Calculated properties

[r²SCAN] Ag2CrO4 (I-42m): volume = 17 Å³ per atom; vs expt.: Ag2CrO4 (Pnma): volume 13.99 Å³/atom (diffraction)
[r²SCAN] Sc2CoNi3Si4 (P-4m2): volume = 14 Å³ per atom
[r²SCAN] DyHg (Pm-3m): volume = 25 Å³ per atom; vs expt.: volume 24.84 Å³/atom (diffraction)
[r²SCAN] Sr2NiPd3Ga4 (P-4m2, no. 115): volume = 19 Å³ per atom
[r²SCAN] Pm3DyO6 (R-3, no. 148): volume = 16 Å³ per atom
[r²SCAN] Cu2Au6Ga (P42/mnm, no. 136): volume = 16 Å³ per atom
[r²SCAN] BaPoO3 (P21/m, no. 11): volume = 19 Å³ per atom
[r2SCAN+rVV10] C13H12F3N5 (P-1, no. 2): volume = 10 Å³ per atom
[r²SCAN] Rh2CuZn (P4/mmm, no. 123): volume = 13 Å³ per atom
[r²SCAN] Ca4Pd2AgAu (R-3m, no. 166): volume = 23 Å³ per atom
[r²SCAN] Y4PdTe (Pnma): volume = 27 Å³ per atom
[r²SCAN] Na3Cu2US6 (C2/m, no. 12): volume = 20 Å³ per atom
[r²SCAN] Ni5Pt7 (Cmmm, no. 65): volume = 14 Å³ per atom
[r2SCAN+rVV10] Rb2Cr2TiSe6 (C2/m, no. 12): volume = 26 Å³ per atom
[r²SCAN] LaMg2AuGe (I4mm): volume = 23 Å³ per atom
[r2SCAN+rVV10] PmTmCl3 (C2/m, no. 12): volume = 26 Å³ per atom
[r²SCAN] Au7Al5 (C2/m, no. 12): volume = 17 Å³ per atom
[r²SCAN] Na3LiSn2O6 (C2/m): volume = 11 Å³ per atom
[r2SCAN+rVV10] C16H14N2O3 (P-1, no. 2): volume = 9 Å³ per atom
[r²SCAN] Tl2CrTi2S6 (P-1, no. 2): volume = 22 Å³ per atom
[r2SCAN+rVV10] NaIrH2Cl8 (C2/m, no. 12): volume = 22 Å³ per atom
[r²SCAN] KNaBa2(BO3)2 (C2/m): volume = 14 Å³ per atom
[r2SCAN+rVV10] Tl6AtBr5 (C2/m, no. 12): volume = 37 Å³ per atom
[r2SCAN+rVV10] Ba2RhCu2 (R-3m, no. 166): volume = 30 Å³ per atom
[r²SCAN] MgV4Se8 (C2/m, no. 12): volume = 21 Å³ per atom
[r²SCAN] ScNb4C4 (I4/m, no. 87): volume = 13 Å³ per atom
[r²SCAN] K3Na2LiPoO6 (Cc, no. 9): volume = 15 Å³ per atom
[r²SCAN] Mg3Ir (P63/mmc): volume = 18 Å³ per atom; vs expt.: volume 18.43 Å³/atom (diffraction)
[r2SCAN+rVV10] RbLi2ScSb2 (P-3m1, no. 164): volume = 27 Å³ per atom
[r²SCAN] Ni5IrCu2 (Immm, no. 71): volume = 11 Å³ per atom
[r2SCAN+U] YCrF5 (P21/c, no. 14): volume = 17 Å³ per atom
[r²SCAN] RbSr2NpO6 (P21/c, no. 14): volume = 18 Å³ per atom